Calculated properties

Ag2CdSiTe3S in Cm by HSE06 => calculated smallest direct gap 1.20 eV, calculated band gap in the presence of spin-orbit coupling 1.08 eV
rhombohedral BiAlO3 in R3c, start: r²SCAN, carriers: electrons by G₀W₀@r2SCAN, with spin-orbit coupling where it matters, averaged at 300 K => average electron effective mass (G0W0) 0.48 mₑ
RbLa20Ag3S32 in I-4 by r2SCANh => calculated energy band gap 2.56 eV
TlHoTe2 in R-3m by HSE06 (remark: 4f levels left out) => calculated smallest direct gap 1.98 eV, calculated band gap in the presence of spin-orbit coupling 0.85 eV
ordered Hg0.75Cd0.25Se in Pmn2_1, Be_i defect by the study of a defect (r2SCAN, against HSE06's band edges) => mid-gap defect formation energy in the most favourable chemical-potential limit 0.22 eV, midgap interstitial formation energy E_form relative to the elemental phase -1.13 eV
Pd2ZnSi in P2_1 by r2SCAN => shear modulus μ 55 GPa, modulus of elasticity 147 GPa
YHf3N(100) slab in Pm-3m by r2SCAN => surface energy γ 1.39 J/m^2
Mn3WO6 in R3, neutral V_O defect, at the O-rich extreme by r2SCAN+U => formation energy E_f 5.29 eV
Ca2In2O5 in Ima2 by r2SCAN => E_b (hydrogenic donor) 37.3 meV, orbit radius of a donor electron in the hydrogenic model 14.5 angstrom, static dielectric constant for point-charge screening 13.2
hexagonal gallium(III) sulfide, Zn_Ga defect by the study of a defect (r2SCAN, against HSE06's band edges, with one trapped carrier's self-interaction removed) => mid-gap defect formation energy in the most favourable chemical-potential limit 0.30 eV
AuAlO2 in R-3m by r2SCAN => average volume per atom 11.1 Å³/atom
L-antimony(III) oxyfluoride by r2SCAN+rVV10 => E_f -1.94 eV atom⁻¹
NaYMgWO6 in P2_1 by r2SCAN => average volume per atom 11.4 Å³/atom
Rh3Pb2Sb in P6/mmm by r2SCAN => shear modulus μ 60 GPa, modulus of elasticity 157 GPa
CaAs2O6(10-11) slab in P-31m by HSE06, as a correction to r2SCAN => electron affinity χ calculated with HSE06 3.27 eV, ionisation energy (IE) of the most stable crystal face calculated with HSE06 9.13 eV
K2C2 in I41/acd, (112) surface by r2SCAN+rVV10 => surface energy γ 0.26 J/m^2
Cs2SnAs2(010) slab in Ibam by RPBE (remark: relaxed again to an a axis 6% longer than its try's) => ΔE_CO* (RPBE) -0.12 eV
Zr2AuBe2 in P4/mbm by r2SCAN => calculated energy band gap 0.00 eV
Cs8K8AgPb15Cl48 in P1 by r2SCAN+rVV10 => average volume per atom 32.5 Å³/atom
Ba3LaS4 in P2/c by r2SCAN+rVV10 => average volume per atom 30.3 Å³/atom
beta-Ta3Ge by PBEsol => net magnetic moment μ 0.00 μ_B/atom
rock-salt yttrium nitride in Fm-3m by r2SCAN+rVV10 => average volume per atom 14.6 Å³/atom [experimental value: volume 14.50 Å³/atom (diffraction)]
Sr2Au3Si in Cm by r2SCAN => bulk modulus K 59 GPa
ScAlSi in Cmcm by r2SCAN => E_f -0.61 eV atom⁻¹
Ca3Cu8Sn4 in P63mc, (20-21) surface by r2SCAN => surface energy γ 1.06 J/m^2
Bi3TeS6(10-1) slab in P2_1/m by r2SCAN+rVV10 => surface energy γ 0.37 J/m^2
α-mercurous molybdate in C2/c by r2SCAN+D4 => static dielectric constant ε_0 16.7
Zn2TeO5 in C2/c by r2SCAN+rVV10 => calculated energy band gap 1.91 eV
Mg3NiGa3 in C2/m by r2SCAN => shear modulus μ 29 GPa, modulus of elasticity 77 GPa
Y4HgS2 in Cmcm by PBEsol => shear modulus μ 36 GPa, modulus of elasticity 93 GPa
Ca3SnSe4 in R-3m by r2SCAN+rVV10 => shear modulus μ 34 GPa, modulus of elasticity 85 GPa
W2Ga5(201) slab in P4/mbm by r2SCAN => r²SCAN adsorption energy E_ads of molecularly adsorbed H2O -0.76 eV